Simulation summary

formula & symmetry & system & theory & remark & result & expt. \\
\hline
Mg2Cd3S4Te & I-4m2 & Ag substituting for Cd (next to 4 S), 1 in 15 & r2SCAN & - & largest spin moment on one atom 0.129 μB & - \\
InSc$_3$O$_6$ & No. 8 & - & HSEsol & - & computed widest gap near the Fermi level 5.103 eV; computed gap between filled and empty levels 5.103 eV & - \\
Sr$_3$NBi & No. 194 & - & evGW@r²SCAN & - & computed widest gap near the Fermi level 0.417 eV; computed gap between filled and empty levels 0.417 eV & Sr3NBi (Pm-3m): band gap 0.89 eV (powder, diffuse reflectance) \\
NaAg$_3$S$_2$ & No. 227 & Ag$_\text{Na}^{0}$ defect, pure-element reservoirs, 24-atom supercell & HSE06 & doubtful: it includes the strain energy of another functional's geometry & defect formation energy 2.1 eV & - \\
TaSi$_2$ & No. 151 & W$_\text{Ta}$ defect, 1 of 9 replaced & TPSS & - & density of states within about 0.4 eV of the Fermi level 0.296 states/eV per atom & - \\
Y$_4$SnC$_2$Bi & No. 187 & (11$\bar{2}$0)-oriented surface, 9.0 Å thick film & LDA & - & work function 3.1 eV & - \\
Mg$_3$Au$_2$In & No. 26 & - & PBEsol & - & bulk modulus 61 GPa & - \\
Sr3Al2Ge2 & Immm & (010) surface, 12.0 Å film & PBEsol & - & surface energy 0.9 J/m2 & - \\